formula  symmetry  case  measured  theory  remark  result
Hf2TaGe6  C222  -  -  r²SCAN  -  lattice constant a 5.036 Å; lattice constant b 8.775 Å; lattice constant c 6.919 Å; density 10.58 g/cm³; mean distance to the nearest neighbour 2.705 Å
praseodymium sesquioxide  P-3m1  -3.6% isotropic strain within the (11-20) plane  unstrained Pr2O3 (D5_2 type, P-3m1): a = 3.86, c = 6.01 Å; unstrained Pr2O3 (hexagonal, P-3m1): density = 7.07 g/cm³  PBEsol  -  lattice constant a 3.715 Å; lattice constant c 5.647 Å; density 7.843 g/cm³; mean distance to the nearest neighbour 2.303 Å; shortest distance from O to its first shell of neighbours 2.264 Å; longest distance from O to its first shell of neighbours 2.623 Å
C10H4N4S4  P21/c  -  a = 5.814, b = 5.81, c = 17.366 Å (single crystal, 291 K, single-crystal X-ray diffraction, on the paper's own axes)  HSE06+D3  -  lattice constant a 5.851 Å; lattice constant b 5.843 Å; lattice constant c 17.64 Å; density 1.730 g/cm³; mean distance to the nearest neighbour 1.302 Å; β of the conventional cell 101.1 °
Ba2PtNiS6  Fm-3m  P = 1 GPa  -  r²SCAN  -  lattice constant a 9.450 Å; density 5.673 g/cm³; mean distance to the nearest neighbour 2.531 Å; shortest distance from Pt to its first shell of neighbours 2.408 Å; longest distance from Pt to its first shell of neighbours 2.408 Å; change in volume -1.202 %
Zr4N3  Cmmm  -  -  r²SCAN  -  lattice constant a 6.478 Å; lattice constant b 9.169 Å; lattice constant c 3.264 Å; density 6.970 g/cm³; mean distance to the nearest neighbour 2.264 Å; shortest distance from N to its first shell of neighbours 2.249 Å
BaPd2S4  P21/m  +1.6% biaxial strain in the (001) plane  -  r²SCAN  -  lattice constant a 6.860 Å; lattice constant b 6.926 Å; lattice constant c 7.119 Å; density 4.996 g/cm³; mean distance to the nearest neighbour 2.384 Å; shortest distance from Pd to its first shell of neighbours 2.338 Å
Y7LuC3N  R3m  P = 1.5 GPa  -  r²SCAN  -  lattice constant a 7.108 Å; lattice constant c 17.89 Å; density 5.392 g/cm³; mean distance to the nearest neighbour 2.435 Å; shortest distance from C to its first shell of neighbours 2.407 Å; longest distance from C to its first shell of neighbours 2.475 Å
RaPtCl6  R-3m  +1.5% biaxial strain in the (0001) plane  -  HSE06  -  lattice constant a 9.845 Å; lattice constant c 8.091 Å; density 4.649 g/cm³; mean distance to the nearest neighbour 2.439 Å; shortest distance from Pt to its first shell of neighbours 2.321 Å; longest distance from Pt to its first shell of neighbours 2.321 Å
Lu4ScIn5  P4/mmm  -  -  r²SCAN  -  lattice constant a 3.345 Å; lattice constant c 21.66 Å; density 9.040 g/cm³; mean distance to the nearest neighbour 3.196 Å
Sn5S2SeTe2  R-3m  P = 8 GPa  -  r²SCAN  -  lattice constant a 4.147 Å; lattice constant c 49.89 Å; density 6.648 g/cm³; mean distance to the nearest neighbour 2.883 Å; shortest distance from Te to its first shell of neighbours 3.031 Å; longest distance from Te to its first shell of neighbours 3.033 Å
C2H12Ga2N2  P2_1/c  P = 2 GPa  -  HSE06+D3  -  lattice constant a 4.844 Å; lattice constant b 6.948 Å; lattice constant c 9.956 Å; density 2.235 g/cm³; mean distance to the nearest neighbour 1.226 Å; shortest distance from N to its first shell of neighbours 1.019 Å
GaB2As3  P63mc  +0.5% biaxial strain in the (0001) plane  -  r²SCAN  -  lattice constant a 3.582 Å; lattice constant c 17.99 Å; density 5.250 g/cm³; mean distance to the nearest neighbour 2.142 Å; shortest distance from As to its first shell of neighbours 2.079 Å; longest distance from As to its first shell of neighbours 2.432 Å
La4Ge2SSe  Cmmm  -  -  r²SCAN  -  lattice constant a 8.698 Å; lattice constant b 12.26 Å; lattice constant c 4.347 Å; density 5.820 g/cm³; mean distance to the nearest neighbour 3.051 Å; shortest distance from La to its first shell of neighbours 3.036 Å
nitrogen oxychloride  Pnma  -  -  HSE06+D3  -  lattice constant a 5.174 Å; lattice constant b 3.614 Å; lattice constant c 12.31 Å; density 1.888 g/cm³; mean distance to the nearest neighbour 1.555 Å; shortest distance from O to its first shell of neighbours 1.113 Å
ScZr5  Cm  -  -  r²SCAN  -  lattice constant a 11.71 Å; lattice constant b 3.248 Å; lattice constant c 7.639 Å; density 5.887 g/cm³; mean distance to the nearest neighbour 3.163 Å; β of the conventional cell 103.3 °
Sn2Sb2Te3S2  Cm  -1.5% isotropic strain within the (100) plane  -  r²SCAN  -  lattice constant a 13.67 Å; lattice constant b 5.923 Å; lattice constant c 9.502 Å; density 5.534 g/cm³; mean distance to the nearest neighbour 2.756 Å
CaCoS2O8  C2/m  +1% uniaxial strain along [100]  -  HSE06  -  lattice constant a 8.166 Å; lattice constant b 5.219 Å; lattice constant c 7.105 Å; density 3.195 g/cm³; mean distance to the nearest neighbour 1.583 Å; shortest distance from O to its first shell of neighbours 1.446 Å
C12H12Br2Cl2CuN2  P-1  -  a = 6.095, b = 7.472, c = 9.565 Å (single crystal, 111 K, single-crystal X-ray diffraction, on the paper's own axes)  HSE06+D3  -  lattice constant a 6.167 Å; lattice constant b 7.420 Å; lattice constant c 9.536 Å; density 2.081 g/cm³; mean distance to the nearest neighbour 1.293 Å; shortest distance from H to its first shell of neighbours 1.084 Å
Ag3Cd2F7  I4/mmm  P = 16 GPa  -  r²SCAN  -  lattice constant a 4.123 Å; lattice constant c 18.42 Å; density 7.227 g/cm³; mean distance to the nearest neighbour 2.137 Å; mean distance from the Cd site to its 6 nearest neighbours 2.127 Å
Mn2Co4SiGe  P4/mmm  -1% biaxial strain in the (001) plane  -  r²SCAN  -  lattice constant a 3.942 Å; lattice constant c 5.709 Å; density 8.356 g/cm³; mean distance to the nearest neighbour 2.423 Å; shortest distance from Co to its first shell of neighbours 2.412 Å; longest distance from Co to its first shell of neighbours 2.927 Å
C4H20B4Cl2N2O6  P-1  -  -  HSE06+D3  doubtful: two programs disagree under rVV10  lattice constant a 5.270 Å; lattice constant c 9.128 Å; shortest distance from Cl to its first shell of neighbours 2.073 Å
ZrSnSe2S2  P-4  at 4.5 GPa  -  r²SCAN  -  lattice constant a 5.362 Å; lattice constant c 10.79 Å; density 4.625 g/cm³; mean distance to the nearest neighbour 2.446 Å; shortest distance from Se to its first shell of neighbours 2.519 Å; longest distance from Se to its first shell of neighbours 2.519 Å
Co5Ga3  Cmmm  -  -  PBEsol  -  lattice constant a 5.749 Å; lattice constant b 7.917 Å; lattice constant c 3.944 Å; density 9.321 g/cm³; mean distance to the nearest neighbour 2.417 Å
In2Al4As5Bi  P3m1  -0.75% isotropic strain within the (0001) plane  -  HSE06  -  lattice constant a 4.146 Å; lattice constant c 20.74 Å; density 4.954 g/cm³; mean distance to the nearest neighbour 2.509 Å; shortest distance from Bi to its first shell of neighbours 2.638 Å; longest distance from Bi to its first shell of neighbours 2.725 Å